Simulation summary

Within DFT (PBE), a neutral In-site vacancy (VIn) in wurtzite InP (36-atom host supercell) is found to have a mean outward displacement of first-shell atoms from the defect site of -0.138 Å and a maximum displacement of a host atom from its unrelaxed position of 0.169 Å.

A substitutional Zn impurity at the Pd site (ZnPd) in L12 PdCu3 in Pm-3m (1/8 substitution) was studied in WC, where its electronic density of states near the Fermi level (within about 0.4 eV) equals 0.326 states/eV per atom.

Within HSE06@PBE, a 2D slab of ordered Mo0.5W0.5S2 in Cm (2-layer slab) (remark: doubtful) is found to have an ionization potential (IP) of 5.48 eV.

BaNi2Bi2O8 in R-3 was studied in DFT (r2SCAN), where its theoretical Eg equals 0.00 eV.

Within PET-OMat-S (machine-learned potential), a TiMoFe2(110) slab in P4/mmm (d_slab = 6.3 Å) is found to have a surface formation energy of 2.43 J/m2.

KNa2SbS4 in I-42m was studied in r2SCAN+D3(BJ) (remark: doubtful: it includes the strain energy of another functional's geometry), where its energy of mixing ΔE_mix (reference states: Na3SbS4 and K3SbS4, both in space group I-43m) equals -5.747 meV per atom.

a Hf2CuAl3(010) slab in Cm (d_slab = 4.3 Å) was studied in DFT (PBE), where its work function equals 4.52 eV.

Within DFT (PBE), an ordered Hf0.5Ti0.5Si(010) slab in P2_1/m (d_slab = 3.7 Å) is found to have an electronic density of states near the Fermi level (within about 0.2 eV) of 0.728 states/eV per atom.

Within DFT (PBE), the (110) surface of SrAg2 in Imma (4.1 Å film) is found to have an electronic density of states near the Fermi level (within about 0.2 eV) of 0.348 states/eV per atom.

Te3Se5 in Pm-3m was studied in PET-OMAD-S (machine-learned potential), where its atomic volume equals 25.0 Å^3/atom.

Within r2SCAN+rVV10, neutral H in an interstitial position (H_i) in GeHf5N8 in I-4 (28-atom supercell, referenced to the pure elements) (remark: doubtful: it includes the strain energy of another functional's geometry) is found to have a defect formation energy of 0.86 eV.

A substitutional N impurity at the C site (NC) in Nb2C in P-3m1 (doped with 25% nitrogen) was studied in DFT (PBE), where its electronic density of states near the Fermi level (within about 0.4 eV) equals 0.457 states/eV per atom.

A neutral Pd-site vacancy (VPd) in Mn2IrPd in C2/m (32-atom host supercell) was studied in DFT (PBEsol), where its mean outward displacement of first-shell atoms from the defect site equals -0.052 Å and its maximum displacement of a host atom from its unrelaxed position equals 0.081 Å.

Pb4S3O in Pm was studied in DFT (r2SCAN), where its theoretical Eg equals 0.41 eV.

The (110) surface of MoC in F-43m (8.2 Å film) was studied in DFT (PBEsol), where its mean nearest-neighbour distance equals 1.958 Å, its slab thickness d between the centres of the outermost atoms equals 6.933 Å and its smallest interatomic separation equals 1.915 Å.

Within r2SCAN+D3(BJ)-ATM, a substitutional Br impurity at the S site (BrS) (next to 3 Ti) in ordered Zr0.5Ti0.5SSe in P3m1 (1/8 substitution) is found to have a substitutional energy of -0.20 eV.

Within PBEsol+D3(BJ), Sn2GeSSe5 in Cm is found to have a conduction-band effective mass of 0.34 m0.

Au4PbSiP4 in Amm2 was studied in LAK (remark: doubtful: it includes the strain energy of another functional's geometry), where its energy of mixing ΔE_mix (reference states: Au2PbP2 and Au2SiP2, both in space group Cmcm) equals -17.37 meV per atom.

Within hybrid DFT (HSE06), a 2D slab of GeBr2 is found to have a theoretical Eg of 3.15 eV.

Within HSE06@PBE, a hexagonal CdS(10-10) slab (d_slab = 10.9 Å) is found to have a theoretical Eg of 2.29 eV. Measurements on bulk CdS (P63mc) find a band gap of 2.58 eV (at 1.3 K).

A neutral Li-site vacancy (VLi) in ordered K2LiAs0.5P0.5 in Amm2 (-3% biaxial strain in the (001) plane of the ordered structure, 32-atom supercell, referenced to the pure elements) was studied in PET-OMat-S (machine-learned potential), where its defect formation energy equals 1.39 eV.

KNbS3 in R3m was studied in DFT (PBE), where its theoretical Eg equals 0.52 eV.

an ordered Mg0.5Cd0.5S0.5Te0.5(11-20) slab in R3m (d_slab = 8.6 Å) was studied in hybrid DFT (HSE06), where its theoretical Eg equals 2.77 eV.

Within DFT (PBE), a B1 AlN(001) slab (d_slab = 4.0 Å) is found to have a theoretical Eg of 2.90 eV. As measured, bulk AlN (phase not stated) has a band gap of 6.2 eV (298 K, second group's measurement, ±0.1 eV, optical absorption).

Within DFT (PBEsol), a substitutional Ge impurity at the P site (GeP) (site 2 of 3) in ordered AlP0.75Sb0.25 in P1 (1/12 substitution) is found to have a theoretical widest band gap in the vicinity of the Fermi level of 0.457 eV and a theoretical energy separation between the highest filled and lowest empty states of 0.000 eV.

Within DFT (PBE), a neutral W vacancy in W2C in P-31m (27-atom cell) is found to have a mean outward displacement of first-shell atoms from the defect site of -0.062 Å and a maximum displacement of a host atom from its unrelaxed position of 0.114 Å.

a CaHgF4(100) slab in Cmmm (d_slab = 10.9 Å) was studied in rSCAN (remark: doubtful: it includes the strain energy of another functional's geometry), where its surface formation energy equals 0.45 J/m2.

Within rev-vdW-DF2, Ag2Cr3S6Te in P-62m is found to have a net spin moment of 0.17 μB/atom.

A substitutional Nb impurity at the Cr site (NbCr) in rocksalt CrC (1/16 substitution) was studied in DFT (r2SCAN), where its electronic density of states near the Fermi level (within about 0.4 eV) equals 0.438 states/eV per atom, its spin polarization near EF equals 64.29 %, its total magnetization of the cell equals 28.79 μ_B and its largest atomic spin magnetic moment equals 2.238 μ_B.

In4P3N in P-43m was studied in DFT (PBEsol), where its highest Γ-point phonon frequency of the simulation cell equals 428.6 cm⁻¹ and its energy of mixing ΔE_mix (reference states: InP and InN, both in space group F-43m) equals 95.88 meV per atom.

Within DFT (PBE), ordered Rb0.5K1.5HgO2 in Amm2 (remark: doubtful: it includes the strain energy of another functional's geometry) is found to have a ΔEf of -1.04 eV per atom.

Within PBE+D3, an ordered Sn0.25Si0.25Ge0.5(110) slab in I-42d (H-capped slab of thickness 10.3 Å) is found to have an electron affinity χ of 3.57 eV.